formula & symmetry & case & theory & remark & result & lab value \\
\hline
gadolinium aluminate perovskite & - & - & HSE06+D3 & in its own antiferromagnetic order & net magnetization 0.00 μB per atom & - \\
GdPt intermetallic & Pnma & - & GGA-PBEsol & - & a 7.047 Å; lattice constant b 4.470 Å; unit cell dimension c 5.557 Å & a = 7.164, b = 4.458, c = 5.574 Å (diffraction, on the paper's own axes) \\
BaHgSe2 & Pmc21 & - & r2SCAN0 & - & calculated lowest direct bandgap 2.48 eV & band gap 1.56 eV (optical diffuse reflectance spectroscopy) \\
inverse spinel magnesium indium sulfide & Imma & - & LDA & - & cell volume per atom 21.3 A^3/atom & MgIn2S4 (Fd-3m): volume 21.80 Å³/atom (diffraction) \\
scheelite-type calcium tungsten oxide & - & - & revPBE+D3 & the highest of several in any direction & Γ-point LO phonon wavenumber 878 cm⁻¹ & - \\
Ti2AlC MAX phase & - & - & HSEsol & - & isotropic modulus of rigidity 135 GPa; isotropic Young's modulus 315 GPa; polycrystalline Poisson's ratio ν 0.168; C11 357 GPa; C12 71.6 GPa; C13 63.9 GPa & shear modulus 118 GPa, Young's modulus 277 GPa (polycrystal, ultrasonic speeds of sound), Poisson's ratio 0.169 (300 K, resonant ultrasound spectroscopy) \\
K2FeGe3Se8 & P21 & on the r2SCAN+rVV10 structure & PBE0 & - & calculated lowest direct bandgap 2.96 eV & band gap 1.95 eV (monoclinic) \\
Ba3Tb2P4S16 & Pbcn & - & vdW-DF3-opt2 & - & a 18.999 Å; lattice constant b 10.213 Å; unit cell dimension c 12.576 Å & a = 19.113, b = 10.261, c = 12.616 Å (293 K, diffraction, on the paper's own axes) \\
Ta5Ge3 (tantalum germanide) & I4/mcm & - & OFR2 & - & formation energy -0.38 eV atom⁻¹ & - \\
calcite-type vanadium borate & R-3c & - & PBE+D3 & - & net magnetization 0.40 μB per atom & saturation moment per atom 0.362 μB (single crystal, static magnetisation) \\
nickel orthotellurate (Ni3TeO6) & R3 & - & PBE+U & - & spin magnetic moment of Ni 1.72 μ_B & ordered moment 2.03 μB (for Ni, neutron powder diffraction) \\
MnP-type PtGe & Pnma & - & MACE-MPA-0 (a learned potential that was trained on PBE), at its own relaxed structure and not DFT's & - & formation energy -0.49 eV atom⁻¹ & formation enthalpy -0.4705 eV/atom (direct synthesis calorimetry) \\
Pb5S2I6 & C2/m & - & HSE06+D3 & - & calculated lowest direct bandgap 2.40 eV & optical gap 2.0 eV (approximate value, reflection spectra) \\
rock salt lithium chloride & - & - & r2SCAN+D4 & - & longitudinal sound velocity 5.69 km s⁻¹; transverse sound speed cT 3.42 km s⁻¹; Debye temperature TD 441 K & longitudinal speed of sound 5.26 km/s (298 K), transverse speed of sound 3.06 km/s (at 298 K), Debye temperature 422 K (calorimetric, low-temperature limit) \\
B11 ZrAg & P4/nmm & - & optB86b-vdW & - & cell volume per atom 19.8 A^3/atom & volume 19.85 Å³/atom (diffraction) \\
hauerite (manganese disulfide) & - & - & GGA-PBE & - & C33 98.7 GPa; C44 35.0 GPa; C66 35.0 GPa & - \\
LiSn2As2 (lithium tin arsenide) & R-3m & - & GGA-PBE & - & cell volume per atom 24.1 A^3/atom & - \\
magnesium bromide (MgBr2) & P-3m1 & - & RPBE & - & calculated lowest direct bandgap 4.56 eV & band gap 8.2 eV \\
potassium niobium oxide (KNbO3) & Pm-3m & - & revPBE+D3 & - & cell volume per atom 12.9 A^3/atom & KNbO3 (P4mm): volume 12.98 Å³/atom (diffraction) \\
Cu2NiSn & Fm-3m & - & r2SCANh & - & net magnetization 0.08 μB per atom & - \\
CuCd(SeO3)2 & P21/c & on the r2SCAN structure & PBE0 & - & calculated lowest direct bandgap 4.80 eV & - \\
defect chalcopyrite cadmium indium telluride & - & on the r2SCAN+rVV10 structure & HSE & - & calculated bandgap 1.67 eV & band gap 1.15 eV (293 K, indirect, unpolarized, optical absorption) \\
GdVO4 & I41/amd & - & HSE & - & formation energy -3.11 eV atom⁻¹ & - \\
diindium tritelluride (In2Te3) & Imm2 & - & r²SCAN & - & cell volume per atom 37.4 A^3/atom & In2Te3 (F-43m): volume 35.18 Å³/atom (diffraction) \\